PBEsol gives Ta5TiC6 (C2/m) (+3% biaxial strain in the (001) plane) a volume of 11.2 Å³/atom.

PET-MAD-S 1.6 (machine-learned potential) gives K2CdZnBi2 (P-6m2) a volume of 34.7 Å³/atom.

rev-vdW-DF2 predicts that tetragonal magnesium iron selenide MgFe3Se4 (P-4m2) (spins alternating (110) planes) has a volume of 21.0 Å³/atom.

PET-OMat-S (machine-learned potential) predicts that TaNbW2O8 (Cmm2) (+2% biaxial strain in the (010) plane) (remark: doubtful: it relaxed to a cell whose proportions differ from the given one's by over 8%) has a volume of 13.0 Å³/atom.

PET-MAD-S 1.6 (machine-learned potential) gives 2H-gallium monoarsenide a volume of 22.8 Å³/atom. In the lab, GaAs (F-43m) shows a volume of 22.59 Å³/atom (diffraction).

MACE-MPA-0 (machine-learned potential) gives trigonal indium aluminum gallium nitride In3AlGa2N6 (P31m) (-3% uniaxial strain along [0001]) a volume of 13.4 Å³/atom.

PBE+D3(BJ) gives trigonal tungsten molybdenum rhenium sulfide W2MoReS8 (P3m1) (at 4 GPa) a volume of 16.2 Å³/atom.

PBEsol gives tetragonal CuS (copper(II) sulphide) (P42/mmc) (-1.5% uniaxial strain along [110]) a volume of 17.6 Å³/atom. As measured, unstrained CuS (P63/mmc) has a volume of 17.04 Å³/atom (diffraction).

LDA gives monoclinic tantalum tungsten molybdenum silicide TaWMoSi6 (Cm) a volume of 13.4 Å³/atom.

PBEsol gives Li3BiTe3 (R3c) a volume of 27.3 Å³/atom.

PBEsol gives tetragonal ZrSiSe4 (P-4m2) (at 2 GPa) a volume of 21.7 Å³/atom.

PBE predicts that MnGa4 (Im-3m) has a volume of 17.7 Å³/atom.

PET-OMat-S (machine-learned potential) gives hexagonal hafnium germanide Hf5Ge3 (P63/mcm) (-1.5% biaxial strain in the (10-10) plane) a volume of 18.8 Å³/atom.

PBEsol gives CdZnSSe (Pmc21) (-1.2% uniaxial strain along [010]) a volume of 23.4 Å³/atom.

PET-OMAD-S (machine-learned potential) gives Co2C (Pnnm) (+1.2% biaxial strain in the (001) plane) a volume of 8.9 Å³/atom. In the lab, unstrained Co2C (Pnnm) shows a volume of 9.38 Å³/atom (diffraction).

r²SCAN gives rhombohedral strontium scandium hafnium oxide SrSc2HfO6 (R32) a volume of 12.7 Å³/atom.